First-principles data

With DFT-PBEsol, we obtain for tetragonal silicon(IV) sulfide (space group No. 122) (uniaxially strained by +1.5% along [110]) a mean atomic volume of 21.9 A^3/atom. In experiments on unstrained SiS2 (I-42d), the volume is 21.34 Å³/atom (diffraction).

Calculations on the tantalum oxide Ta2O3 (space group No. 15) with DFT-PBEsol (remark: doubtful) yield an EPC constant λ of 0.200 and a conduction-electron mean free path at 300 K of 6.836 nm.